Simulation summary

Compound; Symmetry; System; Method; Remark; Result; experimental value
CdAlSbSe; R3m; -; MGGAC; -; calculated smallest direct gap 1.675 eV; -
2H-SnS2; P-3m1, #164; uniaxial strain ε = +1.6% along [11-20]; HSE06+D3(BJ); -; "calculated smallest direct gap 2.813 eV; energy relative to the unstrained cell 2.185 meV/atom; uniaxial stress, positive in tension 1.998 GPa"; unstrained SnS2 (CdI2 type, P-3m1): smallest direct gap 2.88 eV (single crystal, forbidden direct transitions, optical absorption)
InGaAlBAs4; I-4, #82; fixed InGaAlBP4 cell; DFT (PBEsol); -; calculated smallest direct gap 0.845 eV; -
chalcopyrite CdSiAs2; -; [110]–[001] shear strain: +3%; B3LYP+SOC; -; "calculated smallest direct gap 1.196 eV; energy relative to the unstrained cell 3.326 meV/atom; shear stress 1.422 GPa"; unstrained CdSiAs2 (I-42d): band gap 1.6 eV
Sc2Se3; R-3m, #166; -; TPSSh; -; calculated smallest direct gap 2.685 eV; Sc2Se3 (Fddd): band gap 2.13 eV
GaSCl; P21/m, #11; -; DD-PBE0; -; calculated smallest direct gap 5.079 eV; -
B4PAsSb2; Pmm2, #25; pressure: 3 GPa; B1WC; -; calculated smallest direct gap 1.055 eV; -
CaMg3H4N4; P2, #3; -; r2SCANh; -; calculated smallest direct gap 3.520 eV; -
AgHg2GaTe4; I-42m, #121; -; HSE06 hybrid DFT; -; "calculated smallest direct gap 0.558 eV; hole mass (harmonic mean over directions) 0.148 m_e"; -
Ag2CuTaTe4; P-42m; at 1.5 GPa; vdW-DF2; -; calculated smallest direct gap 1.536 eV; -
B4P2AsSb; R3m, #160; pressure: 3 GPa; GFN1-xTB (tight binding); -; calculated smallest direct gap 1.840 eV; -
BaAu2SiS3Se; P1, #1; -; HSEsol; -; calculated smallest direct gap 2.156 eV; -
HfTi3Si2C6; P3m1, #156; -0.75% biaxial strain parallel to (0001); DD-PBE0; -; calculated smallest direct gap 1.164 eV; -
Ba2InTaO6; Fm-3m, #225; -; r2SCAN+D3(BJ)-ATM; -; calculated smallest direct gap 4.875 eV; -
Sc2SiGeO7; Cm, #8; -2.25% biaxial strain in (001), no Poisson relaxation; DFT-LDA; -; calculated smallest direct gap 4.803 eV; -
rhombohedral KNbO3; R3m, #160; uniaxial strain ε = +0.5% along [1-100]; DSH; doubtful: the cells may differ in a second way, such as a distortion that only some of them made, so their differences needn't come from the stated change; calculated smallest direct gap 5.665 eV; -
rock-salt CdS; Fm-3m, #225; uniaxial strain ε = +1% along [111]; HSE06 hybrid DFT; -; calculated smallest direct gap 2.520 eV; unstrained CdS (P63mc): band gap 2.5 eV
Cd2GeS4; I-42m, #121; -; r2SCAN meta-GGA; -; calculated smallest direct gap 2.588 eV; -
c-BN; -; +2.4% biaxial strain in (110), no Poisson relaxation; DFT (PBEsol); -; calculated smallest direct gap 8.155 eV; BN (hexagonal (h-BN), P63/mmc): smallest direct gap 6.4 eV (film, 300 K, photocurrent spectroscopy)
CaAl2S4; R-3m, #166; -; r2SCAN meta-GGA; -; calculated smallest direct gap 2.289 eV; CaAl2S4 (Fddd): band gap 4.83 eV (single crystal, 13 K, optical absorption)
MgCd2Hg2Te5; I-4m2, #119; -; HISS; -; calculated smallest direct gap 1.348 eV; -
CaSiO2S; P4mm, #99; -; DD-RSH-CAM; -; calculated smallest direct gap 3.212 eV; -
half-Heusler TiPtGe; -; -; DFT-LDA; -; calculated smallest direct gap 1.747 eV; -
In2Ga2S3Se; R3m, #160; +2% biaxial strain in (0001), no Poisson relaxation; rVV10; -; calculated smallest direct gap 0.242 eV; -
InSbO3; R3m, #160; -; mBJ; -; calculated smallest direct gap 4.728 eV; -
In5ScN6; P31m, #157; -; HSE12+SOC; -; "calculated smallest direct gap 1.996 eV; hole mass (harmonic mean over directions) 0.655 m_e"; -
Hf2SnSSe5; P3m1, #156; -; MS2; -; calculated smallest direct gap 1.293 eV; -
RbK2NaBr4; P2/m, #10; -; HSE06 hybrid DFT; -; calculated smallest direct gap 5.329 eV; -
SrCuH3; Cmc21, #36; -; mBEEF; -; calculated smallest direct gap 1.674 eV; -
CaSeS; Cmcm; -; HSEsol; -; calculated smallest direct gap 1.601 eV; -
Zr3S3SeTe2; Cm, #8; +3% biaxial strain in (001), no Poisson relaxation; rVV10; doubtful: the gap is so narrow that the bands may be crossed or inverted; calculated smallest direct gap 0.469 eV; -
TeO3; P6322, #182; -; HSE06 hybrid DFT; -; calculated smallest direct gap 2.085 eV; -